Calculated properties

Task: estimate the r2SCAN meta-GGA result for La3CrS6 [Pnnm].
Answer: hull distance 23 meV atom⁻¹, energy of cohesion 5.44 eV per atom and ρ 4.84 g/cc

Q: What does r2SCAN meta-GGA give for orthorhombic perovskite neodymium gallate?
A: The Pugh ratio (K/G) is 2.08, the longitudinal wave velocity is 6.38 km/s, the transverse sound velocity is 3.46 km/s, the mean acoustic wave velocity is 3.86 km/s, the Debye temperature θ_D is 508 K and the minimum lattice thermal conductivity κ_min is 1.4 W/m·K.
In the lab, it shows a Debye temperature of 514.2 K (77 K, from elastic constants, ultrasonic elastic constants).

Task: estimate the r2SCAN meta-GGA result for SrCa(OH)₂Br₂ [P3m1, #156].
Answer: ΔE_f -2.2 eV per atom

Q: What does r2SCAN meta-GGA give for BaSr3Mg8 [R3m]?
A: The ε″ (interband, 3 eV) is 7.0 and the ε″ (interband, 5 eV) is 2.1.

Task: estimate the r2SCAN meta-GGA result for TaNb₄C₄ [I4/m, #87] (remark: metallic, and in good metals electrons carry most of the heat).
Answer: Wiedemann–Franz electronic thermal conductivity at 300 K 21 W/m·K, Pugh ratio (K/G) 1.57, longitudinal wave velocity 7.33 km/s, transverse sound velocity 4.30 km/s, mean acoustic wave velocity 4.77 km/s, Debye temperature θ_D 615 K and minimum lattice thermal conductivity κ_min 1.7 W/m·K

Q: What does r2SCAN+rVV10 give for C₁₃H₁₃N₃O [Pc, #7]?
A: The C 2p orbital occupancy per atom is 2.8, the DOS-weighted average of E − E_VBM over occupied C 2p states is -5.22 eV, the H 1s orbital occupancy per atom is 0.7, the DOS-weighted average of E − E_VBM over occupied H 1s states is -6.25 eV, the O 2p orbital occupancy per atom is 4.7 and the DOS-weighted average of E − E_VBM over occupied O 2p states is -3.42 eV.

Q: What does r2SCAN meta-GGA give for Nb₃P₆TeO₂₄ [R3, #146]?
A: The effective mass of holes in the a–b plane is 20 m_e and the hole effective mass along c is 8.1 m_e.

Task: estimate the r2SCAN meta-GGA result for CoCrN₂ [R3m, #160].
Answer: plasma frequency ω_p 3.04 eV, v_F,rms 2.95 ×10⁵ m/s, ρλ 16.4 ×10⁻¹⁶ Ω m², lowest free-carrier plasma energy 2.12 eV, largest principal value of ω_p 3.42 eV and ρλ product along the best axis 13.0 ×10⁻¹⁶ Ω m²